Calculated properties

Formula, Symmetry, Case, expt., Theory, Result
ZnSc2Se4, Fd-3m, -, "band gap = 1.35 eV (powder, diffuse reflectance)", DD-r2SCANH with spin-orbit coupling, calculated band gap 1.07 eV
monoclinic LaIn₃S₆, P2₁/m, -, -, Boltzmann equation in r2SCAN+rVV10, "share of the lattice thermal conductivity that is tunnelling between modes at 300 K by the Boltzmann equation in r2SCAN 18.28 %; ratio of the best direction's lattice thermal conductivity to the worst's at 300 K by the Boltzmann equation in r2SCAN 1.99; lattice thermal conductivity in its worst direction at 300 K by the Boltzmann equation in r2SCAN 1.06 W/(m K); mean width of the phonons, as a share of their frequency, at 300 K by the Boltzmann equation in r2SCAN 3.65 %; mean lattice thermal conductivity at 300 K by the Boltzmann equation in r2SCAN 1.55 W/(m K)"
orthorhombic BaPd₂Al₅, Immm, -, -, r2SCAN meta-GGA, bulk modulus 73 GPa
monoclinic Ni₂Mn₃O₈, C2/m, -, -, "a learned potential, at 300 K with vibrations, on a structure that the potential relaxed and DFT didn't", volume at 300 K with vibrations by a learned potential 9.94 Å³ per atom
hexagonal HfRuGa, P6̄2m, (101̄1) surface, -, r2SCAN meta-GGA, surface energy 2.00 J/m2
hexagonal RbScO₂, P6₃/mmc, (101̄0) surface, -, r2SCAN meta-GGA, surface energy 0.69 J/m2
tetragonal IrPt₂Au, P4/mmm, -, -, G₀W₀@r2SCAN, lifetime of electrons at 2 eV by G0W0 4.6 fs; inelastic mean free path of electrons at 2 eV by G0W0 5.8 nm; inelastic mean free path of electrons at 5 eV by G0W0 2.7 nm; lifetime of holes at 2 eV by G0W0 3.6 fs; inelastic mean free path of holes at 2 eV by G0W0 1.7 nm
triclinic Hg₃WO₆, P1̄, -, -, r2SCAN+rVV10, volume 15.0 Å³/atom
tetragonal Li₂Cu₃, I4/mmm, -, -, r2SCAN+rVV10, density 5.59 g/cm³; energy above competing phases 62 meV/atom; cohesive energy 3.07 eV/atom; states at Fermi level 0.29 per eV per atom
tetragonal SrTi₂Nb₂O₆, P4/mmm, (100) surface, -, r2SCAN meta-GGA, surface energy 1.31 J/m2
tetragonal TiVAl₂, P4/mmm, -, -, r2SCAN meta-GGA, largest atomic moment 1.62 μB; magnetisation 0.00 T; size of the spin polarisation at Fermi level 0.00 %; lead of parallel spins over the best other order -98 meV per magnetic atom
SrAuZn3, I4mm, -, -, r2SCAN meta-GGA, net moment 0.00 μB/atom
Ag, Fm-3m, -, -, r2SCAN meta-GGA, "resistivity at 300 K of a square wire 8 nm wide in r2SCAN, with any correction for spin-orbit coupling 13.4 μΩ cm; Drude lifetime of the electrons at 300 K in r2SCAN, with any correction for spin-orbit coupling 31.5 fs; phonon-limited resistivity at 77 K by Ziman's formula in r2SCAN, with any correction for spin-orbit coupling 0.34 μΩ cm; plasma energy in r2SCAN, with any correction for spin-orbit coupling 9.33 eV; rise of the phonon-limited resistivity with temperature at 300 K in r2SCAN, with any correction for spin-orbit coupling 0.348 % per K; ratio of the highest to the lowest resistivity by direction in r2SCAN, with any correction for spin-orbit coupling 1.00"
triclinic Al(SO₄)F, P1̄, -, -, HSE06 hybrid DFT, calculated least direct gap 8.67 eV
rhombohedral K₄BeP₂, R3̄m, -, -, TASK, calculated excess of the least direct gap over the band gap in TASK 0.00 eV
tetragonal LaPd₂O₄, I4₁/a, -, -, "Meep, on r2SCAN", wire-grid extinction ratio at 248 nm 19.6 dB; wire-grid transmittance at 248 nm 51 %
trigonal TbScAgGa₃, P3m1, (011̄1) surface, -, r2SCAN meta-GGA, surface energy 1.37 J/m2
orthorhombic Rb₂PdP₂, Cmcm, -, -, HSE06 hybrid DFT, volume 29.4 Å³/atom
AuSn5As4, I4/mmm, (110) surface, -, r2SCAN meta-GGA, surface energy 0.39 J/m2
monoclinic Sr₂RuTaO₆, P2₁/c, "gap: own, wavelength: 365, period: 100, width: 30, height: 150", -, "Meep, on r2SCAN", wire-grid extinction ratio at 365 nm 11.6 dB; wire-grid transmittance at 365 nm 75 %
tetragonal Zr₃TiO₈, I4̄2m, -, -, r2SCAN meta-GGA, net moment 0.00 μB/atom
monoclinic FeSbSe, P2₁/c, "(100) surface, NM calculation", -, r2SCAN+rVV10, surface energy 1.32 J/m2
monoclinic Cu₂CdSnTe₃Se, Cm, -, -, HSE06 hybrid DFT, volume 29.0 Å³/atom
Tm3MgIr4, R-3m, (01-18) surface, -, r2SCAN meta-GGA, work function 4.02 eV